DFT results

r2SCAN meta-GGA run on BaPbAl4O8 (space group Ama2) finished: bulk modulus = 74 GPa
r2SCAN+rVV10 run on HfIn2ZnN4 (space group Pmn21) finished: bulk modulus = 152 GPa
r2SCAN+rVV10 run on Zn3ZrSb8O17 (space group P1) finished: bulk modulus = 59 GPa
r2SCAN+rVV10 run on InNb5ZrSb (space group Pmm2) finished: bulk modulus = 159 GPa
r2SCAN+D4 run on germanium dibromide (space group R-3m) finished: bulk modulus = 17 GPa
GGA-PBEsol run on La2SrSi2S2 (space group R-3m) finished: bulk modulus = 74 GPa
r2SCAN+rVV10 run on SrThP2 (space group R-3m) finished: bulk modulus = 73 GPa
r2SCAN+U run on Ti5K2O11 (space group C2/m) finished: bulk modulus = 62 GPa
r2SCAN meta-GGA run on magnesium tetraphosphide (space group P21/c) finished: bulk modulus = 64 GPa
r2SCAN+rVV10 run on PdBiPr4Te3 (space group R3m) finished: bulk modulus = 66 GPa
r2SCAN meta-GGA run on ε-SnCu3 (space group Pmmn) finished: bulk modulus = 125 GPa; vs expt.: bulk modulus 113.8 GPa (ultrasonic pulse-echo)
r2SCAN meta-GGA run on Cu2LaP2 (space group I4/mmm) finished: bulk modulus = 103 GPa
r2SCAN+rVV10 run on Pb6S5 (space group C2/m) finished: bulk modulus = 48 GPa
r2SCAN+rVV10 run on KGeAs (space group P63mc) finished: bulk modulus = 38 GPa
r2SCAN+rVV10 run on Tl2Pb2ZrTe5 (space group P41) finished: bulk modulus = 34 GPa
r2SCAN meta-GGA run on GaCa4Se3 (space group Cmcm) finished: bulk modulus = 49 GPa
GGA-PBEsol run on SnInAu2Pt2Th2 (space group P-3m1) finished: bulk modulus = 132 GPa
r2SCAN meta-GGA run on Ta3B3N (space group Cmcm) finished: bulk modulus = 325 GPa
r2SCAN+rVV10 run on InAl4Bi2Sb3 (space group R3m) finished: bulk modulus = 50 GPa
DFT-LDA run on Ac2AsI2 (space group R-3m) finished: bulk modulus = 26 GPa
r2SCAN meta-GGA run on Nb5Te4 (space group I4/m) finished: bulk modulus = 82 GPa
r2SCAN meta-GGA run on RuIn3 (space group P42/mnm) finished: bulk modulus = 94 GPa
r2SCAN meta-GGA run on KBaGeNbO6 (space group F-43m) finished: bulk modulus = 187 GPa
r2SCAN meta-GGA run on TaHf6N7 (space group R-3) finished: bulk modulus = 289 GPa